compound; symmetry; system; theory; formation energy [eV per atom]; experiment
N10Pb2S3Sc14; P-6m2, No. 187; -; r2SCAN meta-GGA; -1.94; -
K2NH2; C2; -; r2SCAN+rVV10; -0.32; -
Ti6AlGeN2; R32; no spin; r2SCAN meta-GGA; -1.05; -
K9Ti5ON9; Ima2; -; r2SCANh; -1.06; -
BiCa2O6V; Cmc21, No. 36; -; HSE06 hybrid DFT; -2.54; -
IPbSbSeTe; R-3m, No. 166; -; r2SCAN+rVV10; -0.44; -
Mg2Nb3O20Pb4Sb; Amm2, No. 38; -; r2SCAN meta-GGA; -1.95; -
AlLiO2; I-42d, No. 122; -; r2SCAN+U; -3.01; AlLiO2 (P41212): formation enthalpy = -1190 kJ/mol (298 K, Kubaschewski's thermochemical tables)
B2 RuTi; -; -; r2SCAN meta-GGA; -0.84; formation enthalpy = -154 kJ/mol (by calorimetry)
Ba6Nb4O19Ti4; Amm2, No. 38; -; r2SCAN meta-GGA; -3.12; -
orthorhombic LiMgN; -; -; r2SCAN meta-GGA; -0.78; -
O5Tl4W; P4/n, No. 85; -; r2SCAN meta-GGA; -1.44; -